First-principles data

CsCdAuS₂ (space group #67), r2SCAN+rVV10 optimized structure / LAK / computed band gap 2.79 eV [experiment: CsCdAuS2 (orthorhombic): band gap 3.06 eV]
scheelite-type strontium tungsten oxide / vdW-DF3-opt2 (remark: without LO-TO splitting) / highest zone-center phonon 910 cm-1 [experiment: highest zone-centre phonon 921 cm⁻¹ (room-temperature Raman scattering)]
calcium difluoride (CaF₂) (space group #225) / r2SCANh / highest phonon at Γ with LO-TO splitting 480 cm⁻¹ / LO phonon at Γ 480 cm⁻¹ [experiment: zone-centre LO phonon 463 cm⁻¹ (infrared absorption)]
spinel ZnGa2O4 (space group Fd-3m), on the r2SCAN structure / DD-RSH-CAM with spin-orbit coupling / computed band gap 5.84 eV
gold monoselenide (AuSe) (space group #12) / revPBE+D3 / volume 21.3 Å³/atom [experiment: volume 23.02 Å³/atom (diffraction)]
rock-salt europium monosulfide / revPBE+D3 / spin moment of Eu 6.69 μB
zirconium trisulphide (ZrS₃) (space group #11) / optB86b-vdW / lattice constant a 5.134 Å / lattice constant b 3.623 Å / lattice constant c 8.994 Å / cell angle β 97.17 degrees [experiment: a = 5.12, b = 3.62, c = 8.98 Å (powder X-ray diffraction, on the paper's own axes)]
PdCrO2 (space group R-3m) / HSE06, Reuss's bound, as under hydrostatic pressure / bulk modulus 181 GPa
Ba6Ge25 (space group P4132) / r2SCAN+D3 / volume 24.8 Å³/atom
bismuth telluride iodide (BiTeI) (space group #156) / PBE+D3 / volume 37.2 Å³/atom
iron thiophosphate (FePS₃) (space group #12) / revPBE (remark: the highest polar mode's) / TO phonon at Γ 547 cm⁻¹
InSb₂S₄Cl (space group #12), r2SCAN+rVV10 optimized structure / QSGW / computed band gap 2.66 eV [experiment: band gap 1.8 eV (UV-vis diffuse reflectance)]